Task: estimate the GGA-PBE result for SnSiO4 (P21) (+1.6% biaxial strain in the (100) plane).
Answer: longest Si bond length in the first coordination shell 1.642 Å and ε$_⊥$ (normal to the (100) plane) -1.365 %

Task: estimate the PET-MAD-S 1.6 (machine-learned potential) result for ordered Ga$_{0.5}$Al$_{1.5}$O$_3$ (Cm) (+2% biaxial strain in the (100) plane).
Answer: E$_{strain}$ 6.810 meV/atom and average in-plane stress (tensile positive) 5.659 GPa

Task: estimate the GGA-PBEsol result for TaNbO$_5$ (Pmc2$_1$) (-4.5% uniaxial strain along [100]).
Answer: m$_h$* (harmonic average over directions) 1.584 mₑ and axial stress under uniaxial loading (tensile positive) -13.04 GPa

Task: estimate the GGA-PBEsol result for ordered AlP$_{0.25}$As$_{0.5}$Sb$_{0.25}$ (Pm) (+1.6% uniaxial strain along [001]).
Answer: lattice parameter a 5.684 Å, unit cell dimension b 4.063 Å, lattice constant c 8.271 Å, ρ$_{calc}$ 3.568 g/cm3, average nearest-neighbor distance 2.455 Å and shortest As–neighbor distance in the first coordination shell 2.454 Å

Task: estimate the GGA-PBEsol result for Cd$_2$HgS$_3$ (I-4m2) (-1% biaxial strain in the (001) plane).
Answer: cell volume per atom 25 Å³ per atom

Q: What does r²SCAN give for Hf$_2$ZrGeO$_8$ (P2/m)?
A: The electron effective mass is 0.57 mₑ.

Measurements on Ba2In2O5 (Ima2) find a = 16.754, b = 6.105, c = 5.973 Å (diffraction, on the paper's own axes).
Task: estimate the GGA-PBE result for brownmillerite barium indate (+0.5% uniaxial strain along [001]).
Answer: lattice parameter a 16.81 Å, unit cell dimension b 6.217 Å, lattice constant c 6.075 Å, ρ$_{calc}$ 6.114 g/cm3, average nearest-neighbor distance 2.239 Å and shortest Ba–neighbor distance in the first coordination shell 2.668 Å

Task: estimate the PET-MAD-S 1.6 (machine-learned potential) result for ordered In$_{0.5}$Al$_{0.5}$P (P3m1) (on the lattice of InAlAs2).
Answer: elastic stiffness coefficient c$_{44}$ 31.13 GPa, Voigt-Reuss-Hill Poisson ratio ν$_{VRH}$ 0.201, longitudinal wave velocity of the polycrystalline aggregate 5.403 km/s, speed of sound (shear waves, polycrystal) 3.305 km/s and Debye temperature Θ$_D$ from the average sound velocity 368.6 K

In the lab, unstrained BiOF (matlockite (PbFCl) type, P4/nmm) shows a band gap of 3.6 eV.
Q: What does GW (G0W0 from PBE) give for bismuth oxide fluoride (BiOF) (R-3m) (-3.6% biaxial strain in the (0001) plane)?
A: The calculated band gap is 3.9 eV.

Task: estimate the PET-OMAD-S+D3(BJ) (machine-learned potential) result for WMo3S6Se2 (P3m1) (+2% biaxial strain in the (0001) plane).
Answer: E$_{strain}$ 11.72 meV/atom and average in-plane stress (tensile positive) 5.398 GPa

Task: estimate the LDA result for W$_2$AlNi (Pmm2) (at 8 GPa).
Answer: density of states at the Fermi energy 0.958 states/eV per atom and average Fermi velocity 2.655 10⁵ m/s

Q: What does LDA give for Ga$_4$PN$_3$ (P-43m)?
A: The modulus of rigidity (Hill average) is 85.08 GPa, the Young's modulus (Voigt–Reuss–Hill average) is 216.2 GPa, the elastic stiffness coefficient c$_{11}$ is 230.5 GPa, the elastic stiffness coefficient c$_{12}$ is 120.5 GPa, the elastic stiffness coefficient c$_{44}$ is 114.0 GPa and the Voigt-Reuss-Hill Poisson ratio ν$_{VRH}$ is 0.271.

Q: What does GGA-PBEsol give for ordered Hf$_{0.4}$Zr$_{0.6}$O$_2$ (I4/mmm) (+1.2% biaxial strain in the (001) plane)?
A: The electron effective mass is 0.81 mₑ.

Q: What does GGA-PBE give for ordered W$_{0.5}$Mo$_{0.5}$Si$_2$ (C2/m) (+2% biaxial strain in the (001) plane, other dimensions held)?
A: The N(E) within ~0.2 eV of E$_F$ is 0.099 states/eV per atom.

Task: estimate the MACE-MPA-0 (machine-learned potential) result for VMo$_2$CrN$_4$ (P-6m2).
Answer: bulk modulus 381 GPa

Q: What does r²SCAN give for ordered MgSi$_{0.5}$Ge$_{0.5}$N$_2$ (Pc)?
A: The calculated band gap is 4.0 eV.

Task: estimate the LDA result for Ti$_2$Ag (I4/mmm) (at 1.5 GPa).
Answer: N(E) within ~0.2 eV of E$_F$ 0.743 states/eV per atom and average Fermi velocity 3.241 10⁵ m/s

Task: estimate the GGA-PBEsol result for ordered Ge$_{0.75}$Si$_{0.25}$ (P-4m2) (+2% uniaxial strain along [001]).
Answer: cell volume per atom 22 Å³ per atom

Q: What does HSEsol give for W2MoSe9 (P-3m1)?
A: The calculated band gap is 0.0 eV.

Q: What does r²SCAN give for Li$_4$Ti$_5$Ni$_3$O$_{16}$ (Cm)?
A: The largest atomic spin magnetic moment is 1.620 μ_B.

Q: What does GGA-PBE give for ordered PbZr$_{0.5}$Ti$_{0.5}$O$_3$ (Pmm2) (remark: doubtful)?
A: The electron effective mass is 1.15 mₑ.

Q: What does PET-OMat-S (machine-learned potential) give for ordered In$_{0.75}$Ga$_{0.25}$Sb (P-43m)?
A: The bulk modulus is 37 GPa.

Q: What does GW (G0W0 from PBEsol) give for BiAsSe$_2$Te (R3m) (on the lattice of BiSbSe2Te)?
A: The calculated band gap is 0.6 eV.

Task: estimate the LDA result for VSn$_2$S$_6$ (P-3m1) (+2% biaxial strain in the (0001) plane).
Answer: N(E) within ~0.2 eV of E$_F$ 0.387 states/eV per atom, DOS spin polarization near E$_F$ 80.96 % and largest atomic spin magnetic moment 1.506 μ_B

Q: What does LDA give for PbWS$_2$Te$_2$ (P3m1)?
A: The calculated band gap is 0.0 eV.

Task: estimate the PBE+D3(BJ) result for ordered Mg$_{0.5}$Cd$_{0.5}$S$_{0.5}$Te$_{0.5}$ (P3m1) (+3% biaxial strain in the (0001) plane, other dimensions held) (remark: without LO-TO splitting).
Answer: highest Γ-point phonon frequency 327 cm⁻¹

Task: estimate the LDA result for rubidium telluride (Rb$_2$Te) (P6$_3$/mmc) (at 3 GPa).
Answer: m$_h$* (harmonic average over directions) 0.373 mₑ

Q: What does GGA-PBEsol give for zirconium orthosilicate (ZrSiO$_4$) (P2)?
A: The average of the 4 shortest interatomic distances from the Zr site is 1.976 Å.

Task: estimate the GGA-PBE result for TaRu3N4 (P-3m1) (on the lattice of TaMo3N4).
Answer: N(E) within ~0.2 eV of E$_F$ 0.861 states/eV per atom

Task: estimate the GW (G0W0 from PBE) result for ordered Cs$_{0.5}$K$_{0.5}$Cl (R-3m) (at 2 GPa).
Answer: calculated band gap 7.9 eV

Q: What does GGA-PBE give for MoO$_2$Se (P4/mmm)?
A: The bulk modulus is 138 GPa.

Task: estimate the GGA-PBEsol result for YScIn$_2$N$_4$ (Cm) (+1.5% shear strain between [001] and [010]).
Answer: electron effective mass 0.16 mₑ